## Ba2ZnIn3 [Cm], on the lattice of Ba2MgIn3
HISS+SOC results
calculated band gap Eg: 0.00 eV

## KScSTe [R3m]
HSE06 hybrid DFT results
calculated band gap Eg: 1.55 eV

## NbVB8 [C2/m], at 3 GPa
DFT-LDA results
calculated band gap Eg: 0.00 eV

## ordered PtSi0.75Ge1.25 [P-43m]
DFT (PBEsol) results
calculated band gap Eg: 0.00 eV

## LaYCu2O2Te2 [P4mm]
MGGAC results
calculated band gap Eg: 1.67 eV

## SbPS [P1]
HSE06+D3(BJ) results
calculated band gap Eg: 1.62 eV

## pyrite-type ruthenium ditelluride
PBEsol+DMFT results
calculated band gap Eg: 0.34 eV
lab value: band gap = 0.39 eV (single crystal, optical absorption)

## PtPdPb [C2/m]
DFT (PBEsol) results
calculated band gap Eg: 0.00 eV